DFT results

## HfSc$_{22}$EuTe$_{12}$S$_{24}$ (#25)
r²SCANh results
volume: 25.5 Å³ per atom

## SnRh$_{2}$As (#31)
r²SCAN+rVV10 results
density: 9.91 g/cm³
energy above competing phases: 49 meV/atom
cohesive energy: 5.09 eV/atom
states at Fermi level: 0.20 per eV per atom

## Hf$_{7}$PdO$_{16}$ (#9)
G0W0 from r²SCAN, before the exciton results
calculated band gap by G0W0, before the exciton: 3.21 eV

## Co2Ge3Te (P21/c)
r²SCAN results
bulk modulus: 98 GPa

## WFe$_{2}$MgSr$_{6}$O$_{14}$ (#75)
r²SCAN+U results
volume: 12.9 Å³ per atom

## AlNi$_{14}$Ti (#123)
r²SCAN results
magnetic moment: 0.42 μB per atom

## Co$_{3}$B (#82)
r²SCAN results
volume: 9.2 Å³ per atom
observed: Co3B (Pnma): volume = 9.54 Å³/atom (diffraction)

## Hg$_{3}$Re$_{4}$Nb$_{4}$Ti$_{4}$ (#139)
r²SCAN results
density: 12.30 g/cm³
energy above competing phases: 34 meV/atom
cohesive energy: 5.32 eV/atom
states at Fermi level: 0.49 per eV per atom